Computed values

[PBEsol] InAu2Y, film with its surfaces parallel to the (11-20) planes, around 9 Å in thickness, indices relative to the ordered structure's axes, outermost Au exchanged for Pt: WF = 3.98 eV
[rev-vdW-DF2] AlPt2MgCa [I-4m2, tetragonal], (100) surface, t_film = 10.2 Å (remark: doubtful: it includes the strain energy of another functional's geometry): surface formation energy = 1.23 J/m²
[WC] SnTa4C2P [P-6m2, hexagonal], (11-20) surface, t_film = 6.5 Å (remark: doubtful: it includes the strain energy of another functional's geometry): surface formation energy = 2.63 J/m²
[HSE06+D3] Bi3SbP4S4 [P1, triclinic]: computed VBM–CBM gap = 1.44 eV
[rVV10] Sn3Ge5 [Pmm2, orthorhombic], neutral Sn vacancy defect (VSn) (site 2 of 3), in the tin-rich limit, using a cell of 32 atoms (remark: doubtful: it includes the strain energy of another functional's geometry): formation enthalpy = 0.45 eV
[MACE-MPA-0 (machine-learned potential)] Ni5Pt6P [Immm, orthorhombic], (001) surface, t_film = 17.2 Å: surface formation energy = 1.78 J/m²
[optB88-vdW] Ir2PtCoGe2Si6 [Pm, monoclinic]: near-Fermi-level density of states (DOS, window half-width ≈ 0.4 eV) = 0.297 states/eV per atom
[PBEsol] ZnHgCd2Te4 [P-42m, tetragonal]: computed largest Eg near the Fermi energy = 0.322 eV, computed energy separation between the highest filled and lowest empty states = 0.322 eV
[MS-B86bl] ZnLiNaTe2 [P3m1, trigonal], (11-20) surface, t_film = 8.8 Å: electron affinity χ = 2.81 eV
[optB88-vdW] Sn3TaSSe7 [P3m1, trigonal], Y-for-Ta substitution (YTa), substitution level 1/4 (remark: doubtful: it includes the strain energy of another functional's geometry): substitution energy = -3.43 eV
[r²SCAN+D4] MgHgZn2Se4 [I-42m], Cu substituting for Zn, 1 in 8: substitution energy = 1.85 eV
[r²SCAN] L21 AlCo2Ti: near-Fermi-level density of states (DOS, window half-width ≈ 0.4 eV) = 0.351 states/eV per atom, spin polarization around the Fermi energy = 83.88 %, maximum atom-resolved spin moment = 0.817 Bohr magnetons; vs observed: ordered moment = 0.35 μB (for Co)
[r²SCAN+SOC] Pd4Te [P-42_1c, tetragonal], (001) surface, t_film = 14.4 Å (remark: doubtful: it includes the strain energy of another functional's geometry): surface formation energy = 1.14 J/m²
[rev-vdW-DF2] Sn2In3PtY3 [P-62m, hexagonal], (10-10) surface, t_film = 6.5 Å (remark: doubtful): WF = 3.79 eV
[r²SCAN] AuAg3 [C2/m], (010) surface, 7.2 Å film: WF = 4.35 eV
[r²SCAN] Zr2TiVC4 [R3m], Cr substituting for V, 1 in 4: lattice parameter a = 3.183 Å, c-axis length = 30.86 Å, average distance from the dopant site to its 6 nearest neighbors = 2.178 Å, per-atom volume change ΔV/V0 = 0.136 %